DFT results

Task: estimate the r²SCAN+rVV10 result for Ti<sub>2</sub>WMoTe<sub>8</sub> (P-6m2) (ε_[1-100] = +1.6%, uniaxial).
Answer: average DOS within approximately ±0.4 eV of the Fermi level 0.322 states/eV per atom

Q: What does PBEsol give for Pb<sub>2</sub>HfTiO<sub>6</sub> (Fm-3m)?
A: The lattice constant a is 8.041 Å, the mass per unit volume is 9.412 g/cm^3 and the mean nearest-neighbour (NN) spacing is 2.143 Å.

Q: What does PBE+D3(BJ) give for CdI2-type PtSe<sub>2</sub> (-3% biaxial (0001) strain at constant perpendicular cell length)?
A: The mean nearest-neighbour (NN) spacing is 2.496 Å, the shortest Pt nearest-neighbour distance is 2.496 Å and the longest Pt bond length in the first coordination shell is 2.496 Å.

Task: estimate the r2SCAN result for defect chalcopyrite CdGa<sub>2</sub>Se<sub>4</sub> (ε<sub>biax</sub> = +0.75% in the (110) plane).
Answer: c-axis lattice parameter 10.89 Å, mass per unit volume 5.109 g/cm^3, mean nearest-neighbour (NN) spacing 2.459 Å, shortest Cd nearest-neighbour distance 2.661 Å, longest Cd bond length in the first coordination shell 2.668 Å and strain perpendicular to the (110) plane -0.505 %
Experimentally, unstrained CdGa2Se4 (I-4) has a = 5.743, c = 10.756 Å (structure refinement). Experimentally, unstrained CdGa2Se4 (defect chalcopyrite, I-4) has a density of 5.32 g/cm³.

Task: estimate the PBEsol result for RuCo<sub>2</sub>NiSi<sub>8</sub> (P2/m) (ε<sub>biax</sub> = +0.5% in the (001) plane).
Answer: strain energy E<sub>s</sub> 0.500 meV atom⁻¹ and avg. in-plane stress (+ = tension) 1.398 GPa

Q: What does MACE-MPA-0 (machine-learned potential) give for tetragonal zircon BiVO<sub>4</sub> (ε<sub>biax</sub> = -2.4% in the (001) plane)?
A: The strain energy E<sub>s</sub> is 10.04 meV atom⁻¹ and the avg. in-plane stress (+ = tension) is -4.826 GPa.

Task: estimate the rSCAN result for TiIrCo2 (P4/mmm) (-0.5% biaxial strain in the (110) plane).
Answer: computed bandgap energy 0.0 eV

Q: What does PBE give for Ti5C2N3 (C2/m) (+0.5% biaxial strain in the (001) plane)?
A: The average DOS within approximately ±0.2 eV of the Fermi level is 0.355 states/eV per atom, the strain energy E<sub>s</sub> is 0.948 meV atom⁻¹ and the avg. in-plane stress (+ = tension) is 2.994 GPa.